Task: estimate the rigid-ion Morse (force field) result for MgZnO₂ [Cm].
Answer: mean atomic volume 11.8 Å3/atom

Q: What does GGA-PBEsol give for TaNbCo4 [P-6m2] (+1% biaxial strain in the (0001) plane)?
A: The mean atomic volume is 12.3 Å3/atom.

Q: What does PBE+D3(BJ) give for AlBN₂ [P3̄m1]?
A: The mean atomic volume is 12.2 Å3/atom.

Q: What does GFN1-xTB (tight binding) give for SiGe [I4̄m2] (+3% axial strain in the [110] direction)?
A: The mean atomic volume is 23.3 Å3/atom.

Q: What does GGA-PBEsol give for HfZr₃O₈ [P4̄m2] (+1% (001) biaxial strain)?
A: The mean atomic volume is 11.2 Å3/atom.

Task: estimate the GGA-PBE result for PdAuSb₈ [C222].
Answer: mean atomic volume 26.6 Å3/atom

Task: estimate the SevenNet-0 (machine-learned potential) result for SnAl₅ [C2/m] (remark: doubtful: it relaxed to a cell whose proportions differ from the given one's by over 8%).
Answer: mean atomic volume 18.6 Å3/atom

Task: estimate the r²SCAN result for Na2TaNbO6 [Pmm2].
Answer: mean atomic volume 12.4 Å3/atom

Q: What does CHGNet 0.3.0 (machine-learned potential) give for FeGaO3 [R32] (at 4 GPa)?
A: The mean atomic volume is 10.0 Å3/atom.

Task: estimate the GGA-PBEsol result for Ru₂SnSeS₂ [Pc] (+1% axial strain in the [010] direction).
Answer: mean atomic volume 17.5 Å3/atom

Task: estimate the GGA-PBE result for spinel CdCr2S4 [Fd-3m].
Answer: mean atomic volume 19.5 Å3/atom
Experiment gives it a volume of 19.05 Å³/atom (diffraction).

Task: estimate the MACE-MPA-0 (machine-learned potential) result for AgCu₄ [C2/m] (+2% (100) biaxial strain).
Answer: mean atomic volume 13.4 Å3/atom

Q: What does rigid-ion Morse (force field) give for ZrSi₃O₈ [P3] (+0.8% axial strain in the [0001] direction)?
A: The mean atomic volume is 19.0 Å3/atom.

Task: estimate the PET-OMat-S (machine-learned potential) result for ZnHfH6 [R-3m] (at 20 GPa).
Answer: mean atomic volume 5.9 Å3/atom

Q: What does LDA give for anti-rutile dititanium nitride?
A: The mean atomic volume is 11.8 Å3/atom.
Experimentally, it has a volume of 12.37 Å³/atom (diffraction).

Task: estimate the PBE+D3(BJ) result for BiSb₃Te₆ [R3m] (+2.4% axial strain in the [11̄00] direction).
Answer: mean atomic volume 32.2 Å3/atom

Q: What does GGA-PBE give for Cd₂Zn₃S₄Se [R3m] (-2.4% (0001) biaxial strain)?
A: The mean atomic volume is 22.5 Å3/atom.

Q: What does PET-MAD-S 1.6 (machine-learned potential) give for ZrWO₅ [I4mm]?
A: The mean atomic volume is 19.4 Å3/atom.

Task: estimate the GFN1-xTB (tight binding) result for ZrMoS₄ [P6̄m2] (-0.75% axial strain in the [112̄0] direction).
Answer: mean atomic volume 19.4 Å3/atom

Task: estimate the GGA-PBEsol result for zinc-blende cuprous bromide.
Answer: mean atomic volume 21.7 Å3/atom
Experimentally, it has a volume of 23.09 Å³/atom (diffraction).

Q: What does rigid-ion Morse (force field) give for BST 50/50 [Pm] (-1.2% (001) biaxial strain) (remark: doubtful)?
A: The mean atomic volume is 12.3 Å3/atom.

Task: estimate the rVV10 result for SnGe₃S₂Se₂ [Pm] (+1.6% (001) biaxial strain).
Answer: mean atomic volume 25.1 Å3/atom

Q: What does MACE-MPA-0 (machine-learned potential) give for elemental iron [Fm3̄m]?
A: The mean atomic volume is 10.3 Å3/atom.
Experiment gives it a volume of 11.58 Å³/atom (diffraction).

Q: What does r²SCAN give for AgNi₂Sb [R3̄m] (under 4.5 GPa)?
A: The mean atomic volume is 14.5 Å3/atom.

Q: What does GGA-PBEsol give for Ga3NPAs [Cm]?
A: The mean atomic volume is 17.5 Å3/atom.

Task: estimate the GGA-PBE result for cubic perovskite strontium zirconium oxide.
Answer: mean atomic volume 14.6 Å3/atom
When SrZrO3 (Pnma) is measured, the volume is 13.79 Å³/atom (diffraction).

Q: What does r²SCAN give for hexagonal diamond Si [P63/mmc] (+1.6% uniaxial strain along [0001])?
A: The mean atomic volume is 20.4 Å3/atom.
Experimentally, unstrained Si (Fd-3m) has a volume of 20.02 Å³/atom (diffraction).

Task: estimate the PET-OMat-S (machine-learned potential) result for HgZnSe₂ [P3m1] (under 4.5 GPa).
Answer: mean atomic volume 25.0 Å3/atom

Task: estimate the rigid-ion Morse (force field) result for GeSi₃O₈ [P4̄] (remark: doubtful).
Answer: mean atomic volume 17.9 Å3/atom

Q: What does LDA give for Zn₄Te₃Se [P4̄3m]?
A: The mean atomic volume is 25.7 Å3/atom.

Task: estimate the CHGNet 0.3.0+D3(BJ) (machine-learned potential) result for rhombohedral BiAlO₃.
Answer: mean atomic volume 11.0 Å3/atom

Q: What does CHGNet 0.3.0 (machine-learned potential) give for MnFePtCo [P4mm] (-3% uniaxial strain along [001])?
A: The mean atomic volume is 13.1 Å3/atom.